## PdNi (R-3m)
LDA results
net spin moment: 0.47 μ_B/atom

## ClNbSb (P3m1, #156)
TPSS results
D(E) averaged from about 0.2 eV below to about 0.2 eV above E_F: 0.521 states/eV per atom
average electron speed at the Fermi level: 4.305 10⁵ m/s

## ClIS (R-3, #148)
r²SCAN+rVV10 results
electron band mass: 2.14 m_0

## Cl8HfSn (P2, #3), [100] axis strained uniaxially by -1.5%
PBE+D3(BJ) results
remark: doubtful
electron band mass: 3.02 m_0

## Al2O6ScY (P-3m1, #164)
MACE-MPA-0 (machine-learned potential) results
elastic constant C44: 136.3 GPa
Hill-averaged Poisson ratio: 0.287
v_L (polycrystal): 8.315 km s⁻¹
transverse elastic wave velocity in the polycrystal: 4.541 km s⁻¹
Debye temperature Θ_D from the average sound velocity: 671.7 K

## selenospinel CuRh2Se4
PBEsol results
cell volume per atom: 19.1 Å^3/atom

## Al3Ga3N4As2 (P3m1), +0.8% biaxial strain in the (0001) plane
PBEsol results
ε_⊥ (normal to the (0001) plane): -0.499 %

## InGa3O6 (R32)
SevenNet-l3i5 (machine-learned potential) results
relative energy E_rel (reference: R3 ordering): 1.174 meV per atom

## CoNi3Si8 (Pm-3m, #221), ε_biax = +1.5% in the (001) plane, all other strains zero
PBEsol results
mean NN distance: 2.330 Å
minimum first-shell coordination distance d_min of Ni: 2.348 Å
distance from nickel to the furthest atom in its first coordination sphere: 2.350 Å

## ordered SnSe0.5Te0.5 (Amm2, #38), (001) plane strained biaxially by +1.5%
rev-vdW-DF2 results
distance from tellurium to the furthest atom in its first coordination sphere: 3.173 Å
ε_⊥ (normal to the (001) plane): -0.209 %

## O9Pb3Ti2Zr (Cm, #8)
PBE results
remark: doubtful: it includes the strain energy of another functional's geometry
heat of formation: -2.35 eV atom⁻¹

## In3Pt2Zn (R3m, #160)
PET-OMat-S (machine-learned potential) results
remark: without LO-TO splitting
top zone-centre optical mode: 155 cm-1

## S8TaW3 (Imm2, #44)
GFN1-xTB (tight binding) results
D(E) averaged from about 0.4 eV below to about 0.4 eV above E_F: 0.285 states/eV per atom

## 2H-SiC (P63mc)
PBEsol results
remark: without LO-TO splitting
top zone-centre optical mode: 826 cm-1
expt.: SiC (3-layer polytype, F-43m): highest zone-centre phonon 795 cm⁻¹ (Raman)

## O6SnSr2Ti (Fm-3m, #225), (110) plane strained biaxially by +0.5%
PET-MAD-S 1.6+D3(BJ) (machine-learned potential) results
cell volume per atom: 12.6 Å^3/atom

## F2OSn2 (C2/m, #12), ε_biax = +1.6% in the (100) plane, all other strains zero
rev-vdW-DF2 results
energy relative to the unstrained structure: 0.721 meV per atom
mean in-plane stress (negative in compression): 0.834 GPa

## NbB2 (P6/mmm), on the lattice of ZrB2
LDA results
calculated energy band gap: 0.00 eV
expt.: unstrained NbB2 (AlB2 type, P6/mmm): band gap 0 eV (a metal, no gap)

## Cd2KO3Rb (R-3m, #166)
PBE results
elastic constant C11: 47.41 GPa
elastic constant C12: 28.84 GPa
elastic constant C13: -10.21 GPa
elastic constant C33: 18.64 GPa
elastic constant C44: 0.63 GPa

## L12 CuPt3 (Pm-3m, #221)
SevenNet-l3i5 (machine-learned potential) results
cell volume per atom: 14.9 Å^3/atom

## InF3 (R-3c), at 5 GPa
PET-MAD-S 1.6 (machine-learned potential) results
cell volume per atom: 12.9 Å^3/atom
expt.: InF3 (R-3c) at ambient pressure: volume 15.19 Å³/atom (diffraction)

## AgCoCu (Imm2, #44), under 6 GPa
EAM (force field) results
cell volume per atom: 13.1 Å^3/atom

## β-gallia, (001) plane strained biaxially by +3%
PBE results
cell parameter a: 12.84 Å
unit-cell parameter b: 3.180 Å
unit cell dimension c: 5.807 Å
crystal density: 5.416 g cm⁻³
mean NN distance: 1.904 Å
minimum first-shell coordination distance d_min of Ga: 1.864 Å
expt.: Ga2O3 (C2/m): a = 4.982, c = 13.433 Å (298 K, on the paper's own axes); unstrained Ga2O3 (β, C2/m): density 5.88 g/cm³ (X-ray density)

## Ga4N2PAs (I-42m), +3% biaxial strain in the (110) plane
PBEsol+D3 results
cell volume per atom: 16.7 Å^3/atom

## cubic strontium difluoride, (001) plane strained biaxially by -2.25%
LDA results
cell volume per atom: 14.7 Å^3/atom
expt.: unstrained SrF2 (Fm-3m): volume 15.54 Å³/atom (diffraction)

## AgAl3 (P4/mmm), -2% biaxial strain in the (001) plane
PBEsol results
calculated energy band gap: 0.00 eV

## HfO9Pb3TiZr (P3m1, #156), (0001) plane strained biaxially by +1%
r²SCAN results
remark: doubtful
distance from titanium to the furthest atom in its first coordination sphere: 2.090 Å

## ordered InAs0.5P0.5 (P-4m2, #115), [001] axis strained uniaxially by +1%
PET-OMAD-S (machine-learned potential) results
cell volume per atom: 26.9 Å^3/atom

## ordered GaTe0.5Se0.5 (P-6m2, #187)
r²SCAN+D3(BJ) results
elastic constant C13: 9.41 GPa
elastic constant C33: 29.11 GPa
elastic constant C44: 9.46 GPa
Hill-averaged Poisson ratio: 0.232

## IrO4Ru (Cmmm, #65), (010) plane strained biaxially by -0.8%
r²SCAN results
cell parameter a: 6.296 Å
unit-cell parameter b: 6.386 Å
unit cell dimension c: 3.123 Å
crystal density: 9.450 g cm⁻³
mean NN distance: 1.945 Å
distance from iridium to the furthest atom in its first coordination sphere: 1.986 Å

## VSn3S8 (P2/m), -0.8% uniaxial strain along [010]
PBEsol results
D(E) averaged from about 0.4 eV below to about 0.4 eV above E_F: 0.327 states/eV per atom
spin polarization around the Fermi energy: 44.43 %
maximum site-projected spin moment: 0.701 μB

## Ti2Cr2AlN3 (P63mc)
MACE-MPA-0 (machine-learned potential) results
Hill-averaged shear modulus G_H: 107.4 GPa
VRH Young's modulus: 271.3 GPa
elastic constant C11: 308.4 GPa
elastic constant C12: 111.7 GPa
elastic constant C13: 132.8 GPa
elastic constant C33: 356.6 GPa

## NbS8W3 (Cm, #8), -3% [010] uniaxial strain, lateral dimensions fixed
LDA results
calculated energy band gap: 0.00 eV